DFT results

[DFT-r2SCAN] rutile iridium dioxide: N(EF) with SOC = 0.46 per eV per atom, SOC-corrected cohesive energy = 5.01 eV/atom; vs lab value: cohesive energy = 4.6736 eV per atom (tetragonal, 0 K)
[DFT-HSE06] ZrBa4O6 (R-3c), (01-12) facet, a half layer of Ba termination above O, from the bulk band edges: valence band maximum below the vacuum level = 3.21 eV
[DFT-r2SCAN] DyPtSb (F-43m), (311) surface, ending in half a plane of Dy over Sb, from the bulk band edges (remark: 4f levels left out): electron affinity (EA) = 2.71 eV
[DFT-HSE06] Al2WO6 (P-31m), (10-10) surface, ending in AlO2 over WO2, from the bulk band edges: electron affinity (EA) = 3.02 eV
[r2SCAN+rVV10 with HSE06 band edges] ordered AlSb0.75As0.25 (P-43m), As_Al, in the growth that favours it most: defect formation energy at the valence band maximum (q = +2) = 1.29 eV, defect formation energy at the valence band maximum (q = +1) = 1.45 eV, defect formation energy at the valence band maximum (q = 0) = 2.07 eV, defect formation energy at the valence band maximum (q = -1) = 3.81 eV, defect formation energy at the valence band maximum (q = -2) = 5.37 eV
[DFT-r2SCAN] FeNi3 (P63/mmc), (0001) surface, ending in FeNi3 over FeNi3: E_surf = 2.20 J/m^2
[r2SCAN with HSE06 band edges] cristobalite-type boron phosphate (I-4), N_O, in the growth that favours it most: defect formation energy at the valence band maximum (q = +1) = 0.95 eV, defect formation energy at the valence band maximum (q = 0) = 2.58 eV, defect formation energy at the valence band maximum (q = -1) = 6.51 eV
[DFT-r2SCAN] Sr7GeN6 (Pbcn), small electron polaron (remark: no self-trapped carrier was found): trapping energy = 0.00 eV
[DFT-HSE06] ordered Mg0.5Zn0.5Te (I-42d), (101) facet, a half layer of Te termination above Mg, from the bulk band edges: valence band maximum below the vacuum level = 6.19 eV
[DFT-r2SCAN] Sn3(P2O7)2 (P21/c), (11-1) surface, ending in O over SnO, P and SnO, from the bulk band edges: valence band maximum below the vacuum level = 7.19 eV
[DFT-HSE06] MnBaP2O7 (P2_1/c), (010) facet, P termination above O, from the bulk band edges: valence band maximum below the vacuum level = 6.26 eV
[DD-RSH-CAM] DyRbO2 (R-3m), Zr_Dy (remark: further charges may be stable; 4f levels left out): ε(+/0) − Ev = 6.19 eV, Ec − ε(+/0) = 0.51 eV
[DFT-r2SCAN] Ba2Ir3O9 (I23), neutral Ir vacancy, Ir-rich: formation energy without structural relaxation = 6.47 eV, ΔM_tot = 4.1 Bohr magnetons
[r2SCAN with HSE06 band edges] ZnBeGe2As4 (I-4), O_As: emission FWHM at 300 K for electron capture in charge state 0 = 0.37 eV
[r2SCAN+U+rVV10] Tl3Fe2Cl9 (P-3m1): modulus of the Fe atomic spin moment with SO coupling = 3.96 Bohr magnetons
[r2SCAN with HSE06 band edges] alpha-pentalithium aluminate, Mg_Al (remark: further charges may be stable): no-phonon line energy for electron trapping by the defect in charge state 0 = 4.45 eV, lattice relaxation energy for electron capture by the 0 charge state = 1.19 eV, ⟨ħω⟩ (e⁻ capture, initial q = 0) = 74 meV, lower-bound estimate of the Huang–Rhys parameter S for electron trapping in charge state 0 = 16.1, classical energy barrier to non-radiative electron capture by the defect in charge state 0 = 2.23 eV, emission maximum assuming radiative electron capture by a center of charge 0 = 3.26 eV
[DFT-r2SCAN] Ag2InBS4 (I-4), (110) surface, ending in AgBS2 over S and, on the other side, ending in S over AgIn: mean surface excess energy per unit area = 0.38 J/m^2, isotropic part of the mean tensile surface stress = 0.6 N/m
[DD-RSH-CAM] ordered Ge0.1875Si0.8125 (P1), Al_Ge, site 1a at 0.5 0.82 0.06: ε(0/-) − Ev = 0.03 eV, Ec − ε(0/-) = 1.01 eV
[DFT-r2SCAN] Mn2LaSi2B (P4/mmm), (101) facet, Si termination above LaMn: work function = 3.75 eV
[DFT-HSE06] Hf2Ba3O7 (I4/mmm), (100) facet, Hf2Ba3O7 termination above Hf2Ba3O7, from the bulk band edges: valence band maximum below the vacuum level = 5.24 eV
[DFT-r2SCAN] PdF2 (Pa-3): cell volume per atom = 12.6 A^3/atom; vs lab value: PdF2 (P42/mnm): volume = 13.87 Å³/atom (diffraction)
[DFT-r2SCAN] alpha-quartz SiO2 (P3221), (01-11) surface, ending in O over Si, from the bulk band edges: valence band maximum below the vacuum level = 8.35 eV; vs lab value: SiO2 (amorphous): ionisation energy = 9.4 eV
[DFT-HSE06] InZnAsTe (R3m), (01-18) facet, a half layer of InAs termination above ZnTe, from the bulk band edges: valence band maximum below the vacuum level = 5.40 eV
[r2SCAN+rVV10] C9H4FeN2O4 (P2_1/c), (001) facet, H (out of CH2) termination above N (out of CN), C (out of CH), H (out of CH), C (out of CN), N, CH (out of CH2) and C: Δz of surface H (positive away from the slab center) = 0.22 Å